YCrO3 (space group R-3c) by HSE06 -> computed Eg (direct) 4.60 eV
Ca2Mg3Ni2 (space group #12) by r2SCAN -> ΔHf -0.08 eV per atom
BaSrCdSb2 (space group Cmc21) by r2SCAN+rVV10 -> Bader volume averaged over Ba sites 31.5 Å³, Bader volume averaged over Sr sites 20.4 Å³, Bader volume averaged over Cd sites 25.8 Å³, Bader volume averaged over Sb sites 48.7 Å³
LaRh2Ir3 (space group #191) by r2SCAN -> volume per atom 17.5 Å³ per atom
CaAu2Zn (space group #62) by r2SCAN -> PDOS(EF) of calcium 3d orbitals per eV per atom of Ca 0.35, PDOS(EF) of gold 5d orbitals per eV per atom of Au 0.050, PDOS(EF) of zinc 3d orbitals per eV per atom of Zn 0.005
α-gallium sesquioxide (space group #167) by r2SCAN -> band gap pressure coefficient 47.6 meV/GPa, computed dE_g/d ln V -11.1 eV, computed direct-gap volume deformation potential aV -11.8 eV, inverse volume compressibility 234 GPa [measured: bulk modulus 220 GPa (powder, synchrotron X-ray diffraction in a diamond-anvil cell)]
TaBe3 (space group R-3m) by r2SCAN -> N(EF) 0.25 per eV per atom
La3Ru2Sn7 (space group #65) by r2SCAN -> worst-axis ρ0λ 43.8 ×10⁻¹⁶ Ω m²